Calculated properties

With MACE-MPA-0 (machine-learned potential), we obtain for Zn4SSeTe2 in R3m an elastic constant C44 of 17.97 GPa, a Poisson's ratio (Hill) of 0.308, a longitudinal wave velocity of the polycrystalline aggregate of 3.853 km/s, a v_t (polycrystal) of 2.030 km/s and a θ_D from elastic constants of 228.3 K.

Calculations on HfTi2GeO8 in Immm with r2SCAN meta-GGA yield a lowest optical phonon frequency at Γ (imaginary shown as negative) of 31.92 cm-1.

Calculations on HgTe in P3_221 with HSE06 hybrid DFT (remark: without LO-TO splitting) yield a highest Γ-point phonon frequency of 183 cm-1. In experiments on HgTe (zinc blende, F-43m), the highest zone-centre phonon is 116 cm⁻¹ (film, 1.5 K, resonant Raman scattering).

Calculations on V2RhC in R-3m with PET-OMat-S (machine-learned potential) yield a lowest optical phonon frequency at Γ (imaginary shown as negative) of 92.81 cm-1.